Computed values

formula  symmetry  functional  volume [Å³ per atom]  experimental value
RbTbSe2  R-3m  LAK  31.5  volume = 30.37 Å³/atom (153 K, diffraction)
antifluorite K2Te  -  RPBE  49.6  volume = 46.50 Å³/atom (diffraction)
KBO2  R-3c  vdW-DF-cx  14.2  volume = 14.37 Å³/atom (diffraction)
C15 ZrV2  Fd-3m, #227  rVV10  16.8  volume = 17.23 Å³/atom (diffraction)
ScAlO3 perovskite  Pnma, #62  PBEsol  9.2  volume = 9.30 Å³/atom (293 K, diffraction)
TiBr2  P-3m1, #164  vdW-DF-cx  23.9  -
ErSi  Cmcm, #63  B3LYP  21.4  volume = 20.49 Å³/atom (diffraction)
Ca4LaO(BO3)3  Cm  vdW-DF3-opt2  12.8  volume = 13.01 Å³/atom (diffraction)
B1 YS  -  r²SCAN+D4  20.9  volume = 20.65 Å³/atom (diffraction)
Cr2(SO4)3  R-3, #148  HSE06  12.6  volume = 12.30 Å³/atom (diffraction)
AlB2-type ErSi2  -  r2SCAN  18.5  -
CaB4O7  P21/c, #14  LDA  9.5  -
YbIn3  Pm-3m, #221  optB86b-vdW  24.4  volume = 24.60 Å³/atom (diffraction)
HoAu3  Pmmn, #59  revPBE  20.4  volume = 19.13 Å³/atom (diffraction)
Cs3Cu2I5  Pnma, #62  r²SCAN+rVV10  41.3  volume = 42.61 Å³/atom (diffraction)
Sr2SnSe5  P21212, #18  BEEF-vdW  28.8  volume = 26.77 Å³/atom (293 K, diffraction)
HgIn2S4  Fd-3m  r2SCAN  23.4  volume = 22.57 Å³/atom (diffraction)
cadmium thiogallate (CdGa2S4)  -  revPBE+D3  21.8  volume = 22.37 Å³/atom (diffraction)
WCl4  C2/m, #12  AM05  49.7  -
Bi3O4Cl  C2/c, #15  r²SCAN+D3  18.6  volume = 18.66 Å³/atom (293 K, diffraction)
KAg2SbS4  I-42m, #121  HSE06  26.2  volume = 25.01 Å³/atom (diffraction)
AlB2-type HfB2  P6/mmm  vdW-DF2  10.3  volume = 9.90 Å³/atom (diffraction)
sulvanite Cu3VS4  -  r²SCAN+rVV10  19.0  volume = 19.59 Å³/atom (diffraction)
K2WO4  C2/m, #12  rVV10  18.2  volume = 18.36 Å³/atom (diffraction)